Simulation summary

PBEsol run on AlTaO4 [No. 141] finished: density = 7.118 g/cc, average nearest-neighbor distance ⟨d_NN⟩ = 1.779 angstrom, cell length a = 6.398 angstrom, unit cell dimension c = 6.199 angstrom, average distance from the Al site to its 4 nearest neighbors = 1.733 angstrom; vs measured: AlTaO4 (alumotantite, Pbcn): density 7.47 g/cm³
PBE+D3(BJ) run on CaFCl [No. 194], -1% (11-20) biaxial strain finished: atomic volume = 18 A^3/atom; vs measured: unstrained CaFCl (P4/nmm): volume 17.23 Å³/atom (diffraction)
r2SCAN+rVV10 run on CoNi4Si10 [I4/mmm], +1% biaxial strain in the (001) plane finished: atomic volume = 13 A^3/atom
HSE06@PBE run on AsTaF8 [Cmmm], at 0.5 GPa finished: computed lowest direct band-gap energy E_dir = 4.525 eV
MACE-MPA-0 (machine-learned potential) run on ordered K0.8Na0.2Cl [No. 166], +1.2% (0001) biaxial strain finished: energy difference ΔE with respect to the unstrained lattice = 0.753 meV per atom, mean in-plane stress (negative in compression) = 0.326 GPa
MACE-MPA-0 (machine-learned potential) run on ordered Ga1.5Al1.5NAs2 [No. 156] (remark: without LO-TO splitting) finished: highest optical phonon frequency at Γ = 602 cm⁻¹
PBEsol run on ordered Ga0.5Al0.5Te, nanosheet, in-plane ε_xx = ε_yy = +1.6% finished: computed E_gap = 1.7 eV
PBEsol run on Zn2PbSn [No. 6], +1% (001) biaxial strain finished: computed E_gap = 0.0 eV
PET-MAD-S 1.6 (machine-learned potential) run on Pb2O3 [No. 14], under uniaxial strain of +1.2% in the [100] direction finished: atomic volume = 16 A^3/atom; vs measured: unstrained Pb2O3 (P21/c): volume 15.28 Å³/atom (diffraction)
GFN1-xTB (tight binding) run on ordered Ga0.5Al0.5P0.75Sb0.25 [No. 6] finished: bulk modulus K = 69 GPa
revPBE run on GaTaC2 [No. 186] finished: electron effective mass = 0.60 mₑ
PBEsol run on Sr2HfTiO6 [Amm2], -4.5% uniaxial strain along [010] finished: maximum first-shell bond length around strontium = 3.148 angstrom, mean strain normal to the load axis = 1.261 %